We ran r2SCAN on CuZnAs (F-43m, #216) (+2% biaxial strain in the (001) plane) and found that its near-Fermi-level density of states (DOS, window half-width ≈ 0.2 eV) is 0.078 states/eV per atom. When a 2D form of NiAsS<sub>3</sub> (on the lattice of NiPS3) is calculated with revPBE, the largest local spin magnetic moment μ<sub>spin</sub> is 1.213 Bohr magnetons. We ran TPSS on CsNbO3 (Amm2) (remark: doubtful) and found that its m<sub>h</sub>* (harmonic average over directions) is 3.892 m_e. When Ru2CoNiSi8 (Cm) is calculated with PET-OMat-S (machine-learned potential), the bulk modulus B is 161 GPa. We ran rVV10 on V2CGe (P63/mmc) and found that its near-Fermi-level density of states (DOS, window half-width ≈ 0.2 eV) is 0.651 states/eV per atom. When TiVO<sub>4</sub> (P-42<sub>1</sub>m, #113) (+1.5% biaxial strain in the (001) plane, other dimensions held) is calculated with LAK, the net spin moment is 0.17 Bohr magnetons per atom. When GaAlAsSb (P3m1, #156) (+1.2% uniaxial strain along [1-100]) is calculated with PBE, the a is 4.266 angstrom, the unit-cell parameter c is 6.956 angstrom, the calculated density is 4.480 g/cm3, the average nearest-neighbor distance ⟨d<sub>NN</sub>⟩ is 2.551 angstrom, the shortest As–neighbor distance in the first coordination shell is 2.497 angstrom and the longest center-to-vertex distance in the As coordination polyhedron is 2.585 angstrom. When Zr<sub>3</sub>Ti<sub>4</sub>N<sub>7</sub> (R3m, #160) (+1.5% uniaxial strain along [0001]) is calculated with PBE, the near-Fermi-level density of states (DOS, window half-width ≈ 0.4 eV) is 0.400 states/eV per atom, the strain energy E<sub>s</sub> is 2.582 meV atom⁻¹ and the uniaxial stress σ (positive in tension) is 5.159 GPa. We ran rev-vdW-DF2 on AgInClBr (Amm2, #38) and found that its a is 3.954 angstrom, its b-axis lattice constant is 4.074 angstrom, its calculated density is 4.995 g/cm3 and its average nearest-neighbor distance ⟨d<sub>NN</sub>⟩ is 2.787 angstrom. When ordered Ta<sub>0.5</sub>Nb<sub>0.5</sub>N (P3m1, #156) is calculated with SCAN, the near-Fermi-level density of states (DOS, window half-width ≈ 0.2 eV) is 0.235 states/eV per atom and the avg. Fermi velocity v<sub>F</sub> is 3.362 10⁵ m/s. We ran HSE06@PBE on SnC2Si9 (P3) (+2% biaxial strain in the (0001) plane, other dimensions held) and found that its theoretical energy band gap is 1.12 eV. When RuCoPdSi<sub>6</sub> (I4mm, #107) (+3.6% biaxial strain in the (110) plane) is calculated with LAK, the near-Fermi-level density of states (DOS, window half-width ≈ 0.2 eV) is 0.421 states/eV per atom. When CdZnGa4O8 (F-43m) (+2% uniaxial strain along [001]) is calculated with PET-OMAD-S (machine-learned potential), the volume per atom is 11.0 A^3/atom. We ran PBEsol on Mg<sub>2</sub>Sn<sub>3</sub>O<sub>5</sub> (I-4m2, #119) and found that its calculated density is 4.932 g/cm3, its average nearest-neighbor distance ⟨d<sub>NN</sub>⟩ is 2.041 angstrom, its a is 3.248 angstrom, its unit-cell parameter c is 30.94 angstrom and its mean distance d<sub>avg</sub> of the 4 nearest atoms from the Sn site is 2.481 angstrom. We ran rev-vdW-DF2 on WReSe<sub>4</sub> (P-6m2, #187) and found that its calculated density is 9.296 g/cm3, its average nearest-neighbor distance ⟨d<sub>NN</sub>⟩ is 2.540 angstrom, its a is 3.309 angstrom, its unit-cell parameter c is 12.92 angstrom and its mean distance d<sub>avg</sub> of the 6 nearest atoms from the W site is 2.549 angstrom. When Pt4GeSi3 (Pmn21) (+2.4% biaxial strain in the (010) plane) is calculated with PBEsol, the a is 7.439 angstrom, the b-axis lattice constant is 5.816 angstrom, the unit-cell parameter c is 5.765 angstrom, the calculated density is 12.48 g/cm3, the average nearest-neighbor distance ⟨d<sub>NN</sub>⟩ is 2.430 angstrom and the shortest Ge–neighbor distance in the first coordination shell is 2.502 angstrom. We ran LDA on SrSc<sub>2</sub>TiO<sub>6</sub> (R3, #146) and found that its theoretical energy band gap is 3.46 eV. We ran GW (G0W0 from PBE) on ordered Mg<sub>0.75</sub>Zn<sub>0.25</sub>O (Cmmm, #65) and found that its theoretical smallest direct gap is 5.697 eV. We ran PBE+D3(BJ) on ReSTe (R3m) and found that its volume per atom is 19.4 A^3/atom. When ReSTe (F-43m) is measured, the volume is 21.19 Å³/atom (diffraction). We ran optB88-vdW on ordered SnS<sub>0.5</sub>Se<sub>1.5</sub> (P3m1, #156) and found that its volume per atom is 25.7 A^3/atom. We ran HSE06@PBE on h-BN (P6<sub>3</sub>/mmc, #194) (+1.5% biaxial strain in the (0001) plane) and found that its theoretical energy band gap is 4.65 eV. In experiments on unstrained BN (hexagonal, P63/mmc), the band gap is 6.4 eV (approximate). We ran PBE on ordered Ge<sub>0.25</sub>Si<sub>0.75</sub> (R3m, #160) and found that its lowest ω<sub>opt</sub>(Γ) (< 0 if imaginary) is 94.55 cm^-1. When MoReP<sub>2</sub>Cl<sub>2</sub> (Cm, #8) (-4.5% biaxial strain in the (100) plane) is calculated with PBE+D3(BJ), the volume per atom is 16.5 A^3/atom. When IrRhPt<sub>6</sub> (P-6m2, #187) (-1.2% biaxial strain in the (0001) plane) is calculated with r2SCAN, the a is 5.398 angstrom, the unit-cell parameter c is 4.714 angstrom, the calculated density is 20.46 g/cm3, the average nearest-neighbor distance ⟨d<sub>NN</sub>⟩ is 2.686 angstrom, the shortest Rh–neighbor distance in the first coordination shell is 2.699 angstrom and the longest center-to-vertex distance in the Rh coordination polyhedron is 2.822 angstrom. When wurtzite BAs (-2% biaxial strain in the (0001) plane) is calculated with HSE06@PBE, the theoretical smallest direct gap is 3.396 eV. Measurements on unstrained BAs (F-43m) find a smallest direct gap of 4.12 eV (298 K, ellipsometry). We ran PW91 on NbW (Cmm2, #35) and found that its near-Fermi-level density of states (DOS, window half-width ≈ 0.2 eV) is 0.635 states/eV per atom. When Sn<sub>2</sub>C<sub>3</sub>Si<sub>3</sub> (P3m1, #156) is calculated with MACE-MPA-0 (machine-learned potential), the bulk modulus B is 94 GPa. We ran PBEsol on ordered In<sub>0.4</sub>Ga<sub>0.6</sub>P (R3m, #160) and found that its heat of formation is -0.29 eV per atom. When NbRu<sub>3</sub>Al<sub>2</sub> (P-3m1, #164) is calculated with PBE, the volume per atom is 14.4 A^3/atom. When KTlI2 (P-3m1) is calculated with r2SCAN, the m<sub>h</sub>* (harmonic average over directions) is 1.168 m_e, the VRH shear modulus G is 5.82 GPa, the isotropic Young's modulus in the Voigt–Reuss–Hill (VRH) scheme is 15.35 GPa, the elastic tensor component C<sub>11</sub> is 18.32 GPa and the elastic tensor component C<sub>12</sub> is 11.51 GPa. We ran r2SCAN on chalcopyrite CdGeP2 (I-42d) (-0.75% uniaxial strain along [100]) and found that its unit-cell parameter c is 10.87 angstrom, its calculated density is 4.574 g/cm3, its average nearest-neighbor distance ⟨d<sub>NN</sub>⟩ is 2.391 angstrom, its shortest Cd–neighbor distance in the first coordination shell is 2.562 angstrom, its longest center-to-vertex distance in the Cd coordination polyhedron is 2.563 angstrom and its mean strain normal to the load axis is 0.260 %. Experiment gives unstrained CdGeP2 (chalcopyrite, I-42d) a = 5.741, c = 10.775 Å (298 K) and a density of 4.48 g/cm³. We ran r2SCAN on ScNbO<sub>4</sub> (P-4m2, #115) and found that its a is 3.496 angstrom, its unit-cell parameter c is 5.201 angstrom, its calculated density is 5.274 g/cm3 and its average nearest-neighbor distance ⟨d<sub>NN</sub>⟩ is 2.010 angstrom.